A15 Nb₃Ge, Rh substitutional on Ge (Rh_Ge), 12.5% Rh
functional: HSE12s
DOS near EF (about ±0.4 eV): 0.782 states/eV per atom

V3Mo2Ru [P4/mmm]
functional: HISS
DOS near EF (about ±0.4 eV): 0.411 states/eV per atom

Mo₂STe₃ [P6̄m2]
functional: r2SCAN+rVV10
lattice parameter a: 3.444 Å
c-axis lattice parameter: 27.49 Å

ThNiAl(101̄0) surface [P6̄2m], 6.0 Å film
functional: DFT (PBEsol)
work function Φ: 3.01 eV

AgCu2 [I4/mmm], (110) surface, 7.7 Å film
functional: r2SCAN meta-GGA
DOS near EF (about ±0.2 eV): 0.321 states/eV per atom

NbPd₁₄Au [P4/mmm], neutral antisite Nb on the Pd sublattice (Nb_Pd) (site 2 of 5), 32-atom cell, from the pure elements
functional: MACE-MPA-0 (machine-learned potential)
E_f: -1.55 eV

Fr₂Zn₂Te₃ [C2/m]
functional: PET-MAD-S 1.6 (machine-learned potential)
remark: without LO-TO splitting
ω_max(Γ): 175 cm^-1

Ti2Nb [I4/mmm]
functional: r2SCAN+SOC
average volume per atom: 17.4 A^3/atom

Hf₃MoC₂Si₂ [P3m1], neutral Si-site vacancy (V_Si) (next to 3 Hf and 3 Mo), 32-atom cell
functional: r2SCAN+D3(BJ)+SOC
DOS near EF (about ±0.4 eV): 0.349 states/eV per atom

SiTe₂, 2D form
functional: DFT-LDA
IP: 5.31 eV

Co₂PtCu₅ [Cmmm], Zn substitutional on Co (Zn_Co) (next to 2 Co and 10 Cu), 1 in 8
functional: HSE06 hybrid DFT
remark: doubtful
total magnetization of the cell: 14.41 μB

KInSbH [R3m]
functional: DFT (PBEsol)
average volume per atom: 28.4 A^3/atom

Ni3Al [P63/mmc]
functional: r2SCAN meta-GGA
DOS near EF (about ±0.2 eV): 0.810 states/eV per atom
spin polarization near EF: -65.79 %
highest spin moment of any atom: 0.288 μB
experiment: Ni3Al (cubic Cu3Au type (L1_2), Pm-3m): ordered moment = 0.075 μB (for Ni, magnetisation)

Na₂LaBiTe₄ [P2/m], neutral Bi self-interstitial (Biᵢ), 32-atom cell
functional: r2SCAN+D4
total magnetization of the cell: 1 μB
highest spin moment of any atom: 0.265 μB

Y₂ZnGa₃(112̄0) surface [P3m1], 8.7 Å film
functional: r2SCAN meta-GGA
average nearest-neighbour interatomic distance: 2.701 Å
slab thickness d between the centres of the outermost atoms: 6.982 Å
shortest nearest-neighbor distance: 2.538 Å

FrInO2 [I-42d], (110) surface, 6.7 Å film
functional: PET-MAD-S 1.6 (machine-learned potential)
surface energy per unit area: 0.78 J/m^2

La2Pd3AuAs4 [P-4m2], neutral O interstitial, 30-atom cell, from the pure elements
functional: DFT (PBEsol)
E_f: -1.77 eV

AgZnVO₄ [I4̄]
functional: DFT-LDA
remark: doubtful: it includes the strain energy of another functional's geometry
formation energy: -1.79 eV per atom

Ti₂FeRh₅B₂ [P4/mbm], neutral antisite Fe on the Ti sublattice (Fe_Ti), 40-atom cell
functional: r2SCAN meta-GGA
DOS near EF (about ±0.4 eV): 0.609 states/eV per atom
spin polarization near EF: -13.68 %
total magnetization of the cell: 24.67 μB
highest spin moment of any atom: 3.413 μB

K2NiF4-type Ca₂SiO₄ [I4/mmm], Ru substitutional on Ca (Ru_Ca), 1 in 10
functional: HSE06 hybrid DFT
remark: doubtful: it includes the strain energy of another functional's geometry
substitutional energy: 7.16 eV

Ta₂Ru [Cmcm], neutral Ta-site vacancy (V_Ta) (next to 6 Ru and 8 Ta), 36-atom cell, Ru-rich
functional: PET-MAD-S 1.6 (machine-learned potential)
E_f: 1.78 eV

Nb₂MoWSe₈ [Pmm2]
functional: rVV10
average volume per atom: 22.1 A^3/atom

ZrTi₂Sn₂Se₁₀ [C2/m]
functional: rev-vdW-DF2
DOS near EF (about ±0.4 eV): 0.289 states/eV per atom

Sc₄InGaN₆ [Pm], C substitutional on N (C_N) (next to 1 In and 5 Sc), 1 in 12
functional: r2SCAN meta-GGA
substitutional energy: 3.92 eV

CuAlCl4 [Pna21], S substituting for Cl (site 1 of 4), 1 in 16
functional: DFT (PBEsol)
total magnetization of the cell: 1.002 μB
highest spin moment of any atom: 0.273 μB

Ba₄SeTe₃ [Cmmm], neutral Te-site vacancy (V_Te) (site 2 of 2), 32-atom cell, from the pure elements
functional: r2SCAN meta-GGA
remark: doubtful
E_f: 4.52 eV

MnCu3Fe6Al6 [C2]
functional: MACE-MPA-0 (machine-learned potential)
average volume per atom: 12.3 A^3/atom

Rb₂Ag₂HfS₄ [C222]
functional: HSE06 hybrid DFT
theoretical largest gap near EF: 2.775 eV
theoretical gap between the highest occupied and lowest unoccupied levels: 2.775 eV

SrZn2 [P63/mmc]
functional: DFT (PBEsol)
lattice parameter a: 5.770 Å
c-axis lattice parameter: 8.890 Å
calculated density: 5.659 g/cm3
average nearest-neighbour interatomic distance: 2.879 Å
shortest nearest-neighbor distance: 2.705 Å

SrCaAg₂As₂ [P3̄m1], neutral antisite As on the Ag sublattice (As_Ag), 24-atom cell, from the pure elements
functional: SevenNet-l3i5 (machine-learned potential)
E_f: 0.75 eV

La₂PtPd₂(001) surface [Immm], 4.0 Å film
functional: DFT (PBEsol)
work function Φ: 2.45 eV

Co₇Pt₃(100) surface [C2/m], 12.8 Å film
functional: r2SCAN meta-GGA
work function Φ: 4.66 eV